We ran r2SCAN meta-GGA on the Cr-Mo-Ru compound CrMo3Ru2 [R-3m, No. 166] ((11-20)-plane biaxial strain: +2.4%, cell clamped out of plane) and found that its lowest optical phonon at the zone centre (negative if imaginary) is 76.21 cm⁻¹.
When TiVCo2P2 [P-4m2] is calculated with r2SCAN+SOC, the calculated band gap is 0.00 eV.
When rhombohedral barium titanium oxide ([11-20] axis strained uniaxially by +2.25%) is calculated with r2SCAN meta-GGA, the energy relative to the unstrained cell is 2.510 meV/atom and the uniaxial stress, positive in tension is 3.200 GPa.
When LaAuSe2 [Pnnm] is calculated with GGA-PBEsol, the mean electron mass is 0.33 m_e.
When ordered CuS0.5Te0.5 [P-4m2, No. 115] (under biaxial strain of +1.6% in the (100) plane) is calculated with GGA-PBEsol, the calculated band gap is 0.00 eV.
We ran r2SCAN meta-GGA on CsI3 (caesium triiodide) [R-3m, No. 166] and found that its volume is 48.7 Å³/atom. In experiments on CsI3 (Pnma), the volume is 47.45 Å³/atom (diffraction).
We ran BEEF-vdW on ZnWN2 (zinc tungsten nitride) [P63mc, No. 186] and found that its density of states within about 0.2 eV of the Fermi level is 0.051 states/eV per atom.
We ran PET-OMat-S (machine-learned potential) on the Zr-Ti-Au compound Zr2TiAu [P4/mmm, No. 123] (under biaxial strain of +1.6% in the (100) plane) and found that its lowest optical phonon at the zone centre (negative if imaginary) is 81.18 cm⁻¹.
When TaB2 [P63/mmc] is calculated with r2SCAN meta-GGA, the lowest optical phonon at the zone centre (negative if imaginary) is 93.16 cm⁻¹.
We ran r2SCAN meta-GGA on MgSiO3 [Cmcm] (on the lattice of MgGeO3) and found that its calculated smallest direct gap is 4.595 eV. In the lab, unstrained MgSiO3 (enstatite, Pbca) shows a band gap of 8.8 eV (300 K, normal-incidence specular reflectance).
When Cu2As (copper arsenide) [Fm-3m, No. 225] (in the unit cell of Rh2As) is calculated with HSE06 hybrid DFT, the lowest optical phonon at the zone centre (negative if imaginary) is 134.7 cm⁻¹.
We ran MACE-MPA-0 (machine-learned potential) on ordered AgGaSe0.5S0.5Te [C2, No. 5] and found that its lowest optical phonon at the zone centre (negative if imaginary) is 24.66 cm⁻¹.
We ran SCAN+rVV10 on SbSeCl [P63mc, No. 186] and found that its volume is 28.0 Å³/atom.
When Al2Ga2N3P [Cmm2, No. 35] (under biaxial strain of +1.5% in the (001) plane) is calculated with GGA-PBEsol, the lowest optical phonon at the zone centre (negative if imaginary) is 147.4 cm⁻¹.
When ClBr [P21/c] is calculated with rVV10 (remark: without LO-TO splitting), the top optical phonon is 332 cm-1.
When Ag2TiCrS4 (silver titanium chromium sulfide) [P2/m, No. 10] is calculated with MACE-MPA-0 (machine-learned potential), the energy of formation is -0.67 eV/atom.
When ScCuSe2 (scandium copper selenide) [P-3m1, No. 164] is calculated with MACE-MPA-0+D3(BJ) (machine-learned potential), the lowest optical phonon at the zone centre (negative if imaginary) is 64.19 cm⁻¹.
We ran GGA-PBEsol on BiTaO4 (bismuth orthotantalate) [I41/amd, No. 141] and found that its lowest optical phonon at the zone centre (negative if imaginary) is 42.70 cm⁻¹.
We ran HSE06 hybrid DFT on ordered Cs2CaMg0.5Zn0.5As2 [I-42m, No. 121] and found that its volume is 33.6 Å³/atom.
We ran HSE06+D3 on CNH6F [R3m, No. 160] (remark: without LO-TO splitting) and found that its top optical phonon is 3158 cm-1.
We ran TASK on Al2IClBr4 [P1] (remark: doubtful) and found that its hole mass (harmonic mean over directions) is 1.426 m_e.
When ordered Rb0.5Na0.5MgAs [P4mm, No. 99] is calculated with GGA-PBEsol (remark: doubtful), the static permittivity is 15.4.
We ran HSE06 hybrid DFT on PbHgSeTe [Cm] and found that its energy of formation is -0.34 eV/atom.
When BaAl2O4 (barium aluminum oxide) [C2, No. 5] ([001] axis strained uniaxially by -2.4%) is calculated with SCAN+rVV10 (remark: doubtful), the calculated smallest direct gap is 4.516 eV. Experimentally, unstrained BaAl2O4 (P63) has a band gap of 5.8 eV (approximate).